Computed values

When Zr3Sc in P-6m2, no. 187 is calculated with HSE (remark: without LO-TO splitting), the highest-frequency Γ mode without LO–TO splitting is 171 cm⁻¹.

We ran r2SCAN+D4 on Li2O in Pnma, no. 62 (+1% [010] uniaxial strain, lateral dimensions fixed) and found that its softest optical mode frequency at q = 0 (negative if unstable) is 158.5 cm⁻¹, its mean clamped-ion dielectric constant is 2.866 and its direction-averaged n(0) is 1.693. As measured, unstrained Li2O (Fm-3m) has an electronic permittivity of 2.68 (infrared reflectivity) and a refractive index of 1.644 (at 589 nm, handbook value).

When Rb2TeO4 in I4/mmm, no. 139 is calculated with r2SCAN+D3(BJ), the static dielectric constant is 13.3.

We ran HSE on Mg7S2Se3Te2 in R3m, no. 160 ((0001) plane strained biaxially by +2%, remaining dimensions unchanged) and found that its calculated energy gap is 2.25 eV.

When SnAgZr in I4mm, no. 107 is calculated with r²SCAN, the basal-plane ρλ is 10.73 10⁻¹⁶ Ω m² and the ρ × λ parallel to the c axis is 21.04 10⁻¹⁶ Ω m².

We ran r²SCAN on ordered In0.4Al0.6P0.4Sb0.6 in R3m, no. 160 (remark: doubtful: the gap is so narrow that the bands may be inverted) and found that its hole eff. mass (directional harmonic avg.) is 0.176 m₀.

When Al2Ga4N5Sb in P3m1, no. 156 is calculated with r²SCAN, the softest optical mode frequency at q = 0 (negative if unstable) is 25.56 cm⁻¹.

We ran r²SCAN on Li5NI2 in Immm, no. 71 (remark: doubtful) and found that its hole eff. mass (directional harmonic avg.) is 3.401 m₀.

When MnCa2O3 in P-3m1, no. 164 is calculated with r2SCAN+rVV10, the net magnetization is 0.83 μB per atom.

When Zn3C in R-3m is calculated with PET-OMat-S (machine-learned potential), the softest optical mode frequency at q = 0 (negative if unstable) is 33.33 cm⁻¹.

We ran r²SCAN on CoSc4 in I4/m, no. 87 (remark: without LO-TO splitting) and found that its highest-frequency Γ mode without LO–TO splitting is 235 cm⁻¹.

When rock-salt NbC in Fm-3m (+2% biaxial strain in the (110) plane, other dimensions held) is calculated with GGA-PBEsol, the near-Fermi-level density of states (DOS, window half-width ≈ 0.2 eV) is 0.377 states/eV per atom, the mean Fermi velocity ⟨vF⟩ is 7.850 10⁵ m/s, the polarization-averaged intraband plasma energy is 7.320 eV, the orientation-averaged ρλ product is 7.335 10⁻¹⁶ Ω m², the total energy per atom referenced to zero strain is 20.12 meV/atom and the mean in-plane stress (negative in compression) is 13.92 GPa.

We ran r²SCAN on ordered Ga0.2Al0.8P0.4As0.6 in R3m, no. 160 and found that its lattice parameter along the a axis is 3.955 angstrom, its c is 48.47 angstrom, its mass density is 3.523 g/cm3 and its average nearest-neighbor distance is 2.407 angstrom.

When Cu4ScY3 in P4/mmm, no. 123 is calculated with HSE, the calculated energy gap is 0.00 eV.

When SrRuCoAs2 in I-4m2 is calculated with HSE, the volume per atom is 18.8 Å³ per atom.

When CaCuMnGe2 in I-4m2 is calculated with mBEEF, the net magnetization is 0.79 μB per atom.